Simulation summary

DFT (PBEsol) predicts that Mg2TaN3 (magnesium tantalum nitride) (space group C2/c) has a total (electronic + ionic) dielectric constant of 22.0.

AM05 predicts that RbMg4Sb3 (space group P4/mmm) (remark: doubtful) has a total (electronic + ionic) dielectric constant of 16.8.

r2SCAN meta-GGA predicts that La6UO12 (lanthanum uranium oxide) (space group R-3) (+0.5% biaxial strain in the (0001) plane) has a total (electronic + ionic) dielectric constant of 18.0.

DFT (PBEsol) predicts that BaCdAsF (space group P4/nmm) (+1.5% uniaxial strain along [001], other dimensions held) (remark: doubtful) has a total (electronic + ionic) dielectric constant of 20.0.

GAM gives GaAl3P4 (gallium aluminum phosphide) (space group Pmm2) (+1.5% biaxial strain in the (100) plane) a total (electronic + ionic) dielectric constant of 10.4.

DFT (PBEsol) predicts that BaNa2HfSe4 (barium sodium hafnium selenide) (space group I-42m) has a total (electronic + ionic) dielectric constant of 12.5.

DFT (PBEsol) predicts that CuBGeS4 (space group I-4) has a total (electronic + ionic) dielectric constant of 10.6.

DFT (PBEsol) predicts that SnSO3 (space group P21/m) has a total (electronic + ionic) dielectric constant of 26.8.

DFT (PBEsol) gives HgMg2Te3 (mercury magnesium telluride) (space group Imm2) (remark: doubtful) a total (electronic + ionic) dielectric constant of 11.3.

DFT (PBEsol) predicts that Sc3InN4 (scandium indium nitride) (space group Pm-3m) (+2% biaxial strain in the (001) plane) (remark: doubtful) has a total (electronic + ionic) dielectric constant of 98.2.

DFT (PBEsol) predicts that MgCdZnSe3 (space group Imm2) (remark: doubtful) has a total (electronic + ionic) dielectric constant of 9.5.

DFT (PBEsol) gives 36H-SiC (space group P3m1) a total (electronic + ionic) dielectric constant of 10.6. Experiment gives SiC (α, P63mc) a static permittivity of 9.7 (static (0 Hz)).

DFT (PBEsol) gives AgScS2 (silver scandium sulfide) (space group P3m1) a total (electronic + ionic) dielectric constant of 18.4.

DFT (PBEsol) gives B1 NaCl (+0.75% biaxial strain in the (110) plane) a total (electronic + ionic) dielectric constant of 6.2. Measurements on unstrained NaCl (halite, Fm-3m) find a static permittivity of 5.9 (at 1 MHz).

DFT (PBEsol) gives Li2KICl2 (space group I-42m) a total (electronic + ionic) dielectric constant of 6.6.

DFT (PBEsol) gives Na2Ge4O9 (space group Pca21) a total (electronic + ionic) dielectric constant of 10.5.

DFT (PBEsol) predicts that Ba2LaSbO6 (space group R-3) (-1% biaxial strain in the (0001) plane) has a total (electronic + ionic) dielectric constant of 24.5. When unstrained Ba2LaSbO6 (R-3) is measured, the static permittivity is 15.8 (polycrystal, resonant modes of a filled microwave cavity).

DFT (PBEsol) predicts that Mg2TiS4 (magnesium titanium sulfide) (space group P-3m1) has a total (electronic + ionic) dielectric constant of 12.2.

DFT (PBEsol) predicts that ScPS2Se2 (space group P1) (remark: doubtful) has a total (electronic + ionic) dielectric constant of 14.9.

r2SCAN+D4 gives C4H6O2Te2 (space group P-1) a total (electronic + ionic) dielectric constant of 4.6.

DFT (PBEsol) predicts that alpha-UCdO4 (+3% biaxial strain in the (0001) plane) has a total (electronic + ionic) dielectric constant of 25.1.

DFT (PBEsol) predicts that CaC2-III has a total (electronic + ionic) dielectric constant of 9.2.

r2SCAN meta-GGA gives Y2O3 (yttrium oxide) (space group Pbca) a total (electronic + ionic) dielectric constant of 16.7. Experimentally, Y2O3 (Ia-3) has a static permittivity of 15 (approximate value).

DFT (PBEsol) predicts that KAu2P (space group I-42d) (remark: doubtful) has a total (electronic + ionic) dielectric constant of 22.4.